Compound & Space group & Case & Method & Remark & Result & measured \\
\hline
MgCdHgTe3 & Imm2 & - & HSE06 & - & calculated electronic band gap 1.5 eV & - \\
Hg₃In₃As₂PSe₃ & Cm & +3% biaxial strain in the (010) plane & PBEsol & without LO-TO splitting & highest phonon wavenumber at q = 0 (without LO–TO splitting) 300 cm-1 & - \\
InGa₂AlSb₄ & Amm2 & - & DD-r2SCANH & - & calculated E_g^dir 0.714 eV & - \\
CdI2-type SiS₂ & P3̄m1 & +1.5% biaxial strain in the (0001) plane & BEEF-vdW & - & strain-induced change in total energy 5.632 meV/atom; mean in-plane normal stress in the tension-positive convention 3.087 GPa & - \\
Li₂ZnGeS₂Se₂ & C2 & - & PBEsol & - & ΔE_f -0.8 eV/atom & - \\
Cd₂Br₅Cl & C2 & - & PBEsol & - & m_e* 0.86 m_e & - \\
Sr₂Cu₃AgTe₄ & C222 & - & PET-OMat-S (machine-learned potential) & doubtful: the cell and its end members may not have kept one structure & energy of mixing ΔE_mix (reference states: SrAg₂Te₂ and SrCu₂Te₂, both in space group I4/mmm) 14.74 meV/atom & - \\
Cd3Hg3Se2S4 & Cm & - & PET-OMAD-S (machine-learned potential) & - & ΔE_f -0.4 eV/atom & - \\
In₄AlP₅ & R3m & - & r2SCAN & - & calculated E_g^dir 1.377 eV & Al0.2In0.8P (P63mc): band gap 1.8 eV (nanostructure, 300 K, broad cathodoluminescence peak assigned to the shell) \\
LiAlI₄ & I4̄ & -1% biaxial strain in the (100) plane & Hartree-Fock+SOC & without LO-TO splitting & highest phonon wavenumber at q = 0 (without LO–TO splitting) 339 cm-1 & - \\
MoV & Pm3̄m & - & TM & - & near-Fermi-level density of states (DOS, window half-width ≈ 0.2 eV) 0.721 states/eV per atom; mean Fermi velocity ⟨v_F⟩ 6.338 10⁵ m/s & - \\
Ta₄Cu₃AgAl₄ & P2/m & - & MACE-MPA-0 (machine-learned potential) & - & compression modulus 186 GPa & - \\
BaAg₂GaS₄ & I4̄2m & - & LDA (VWN) & - & near-Fermi-level density of states (DOS, window half-width ≈ 0.2 eV) 0.397 states/eV per atom & - \\
CrMn₂Ga & Fm3̄m & - & SOGGA & doubtful & lowest zone-center optical phonon frequency (negative if imaginary) 148.2 cm-1 & - \\
BaSrY₂Se₆ & Cm & - & r2SCAN & - & avg. NN distance at the Y site (6 neighbors) 2.852 angstrom & - \\
chalcopyrite ZnSnP₂ & I4̄2d & - & LDA & doubtful: it includes the strain energy of another functional's geometry & ΔE_f -0.2 eV/atom & formation enthalpy -86.6 kJ/mol \\
Cd₃Cu & P4/mmm & - & HSE06 & - & calculated electronic band gap 0.0 eV & - \\
BaCaPt₂N₂ & P4̄m2 & - & r2SCAN+SOC & - & near-Fermi-level density of states (DOS, window half-width ≈ 0.2 eV) 0.297 states/eV per atom & - \\
HgZnSTe & I2₁2₁2₁ & -0.75% uniaxial strain along [001] & PET-MAD-S 1.6+D3(BJ) (machine-learned potential) & - & κ_l,avg (300 K) 1.350 W m⁻¹ K⁻¹; average κ_L at room temperature (isotopically pure) 1.361 W m⁻¹ K⁻¹ & - \\
BaMg₂CdGa & I4mm & - & r2SCAN & - & ΔE_f -0.3 eV/atom & - \\
GaAl₂N₃ & I4/mmm & -1.6% biaxial strain in the (001) plane & LDA & - & strain-induced change in total energy 7.015 meV/atom; mean in-plane normal stress in the tension-positive convention -8.609 GPa & - \\
ScIn₄N₅ & I4̄m2 & - & MS0 & - & hole conductivity effective mass (directional harmonic mean) 0.597 m_e & - \\
Hf₄N & Cmmm & - & TPSS & - & ΔE_f -0.8 eV/atom & - \\
MgRhCu₂ & P4/mmm & - & PBEsol & - & ΔE_f -0.2 eV/atom & - \\